First-principles data

crystal & symmetry & system & functional & remark & volume [Å³ per atom] & observed \\
\hline
MgAlGaSnAs4 & I-4 & at 1 GPa & MACE-MPA-0 (machine-learned potential) & - & 25.6 & - \\
Y3ScO & Pm-3m & - & r2SCAN & - & 23.2 & - \\
MoNiCu & P-6m2, No. 187 & - & r2SCAN & - & 12.4 & - \\
Rb2PbCd2Se4 & C2/m, No. 12 & - & PET-OMat-S+D3(BJ) (machine-learned potential) & - & 30.7 & - \\
YHfAl6 & P-6m2, No. 187 & - & PET-OMat-S (machine-learned potential) & - & 18.2 & - \\
CuPF6 & Fm-3m, No. 225 & - & vdW-DF3-opt1 & - & 13.9 & - \\
AgAlTe2 & I-42d & -1.6% uniaxial strain along [110] & PBEsol & - & 29.7 & unstrained AgAlTe2 (I-42d): volume = 29.31 Å³/atom (diffraction) \\
Zn3Al2S5Se & R3, No. 146 & biaxially strained by -0.5% in the (0001) plane & r2SCAN & - & 21.1 & - \\
NaRhSe2 & R3m & - & PBEsol & - & 22.1 & - \\
Sc2InGaN4 & P2/m & - & PBEsol & - & 11.1 & - \\
A15 Nb3Si & Pm-3n, No. 223 & biaxially strained by +3% in the (001) plane & mBEEF & - & 16.9 & unstrained Nb3Si (Pm-3m): volume = 18.79 Å³/atom (diffraction) \\
ordered Sn0.25Si0.25Ge0.5 & Pm, No. 6 & uniaxially strained by +2% along [010] & r2SCAN & - & 25.3 & - \\
CaZnOTe & P63mc, No. 186 & - & r2SCAN & - & 21.4 & - \\
Pt2P3N & P21, No. 4 & - & HSE06 & - & 13.9 & - \\
Zn2HgGe3As6 & C2, No. 5 & - & HSEsol & - & 22.9 & - \\
NbSn2 & I4/mcm, No. 140 & - & HSEsol+SOC & - & 21.6 & NbSn2 (Fddd): volume = 22.12 Å³/atom (diffraction) \\
Sb2Te3 & P-1, No. 2 & - & rVV10 & - & 37.4 & Sb2Te3 (R-3m): volume = 31.97 Å³/atom (302 K, diffraction) \\
Pd3Hg & I4/mmm, No. 139 & - & HSE06 & - & 16.2 & - \\
Cr2Zn & I4/mmm, No. 139 & - & optB86b-vdW & not the ground state; doubtful & 12.3 & - \\
Fr5CuO2Te & P4/mmm & - & PBEsol & - & 38.3 & - \\
TiRhCu2 & P4/mmm, No. 123 & - & WC & - & 13.0 & - \\
ordered Cd0.75Hg0.25SnS & Cm, No. 8 & uniaxially strained by +1% along [001] & PBEsol & - & 24.2 & - \\
Hg2PdCu3 & P-3m1, No. 164 & - & PET-OMat-S (machine-learned potential) & - & 15.6 & - \\
AgIO4 & I41/a, No. 88 & - & PBEsol & - & 13.5 & volume = 14.51 Å³/atom (diffraction) \\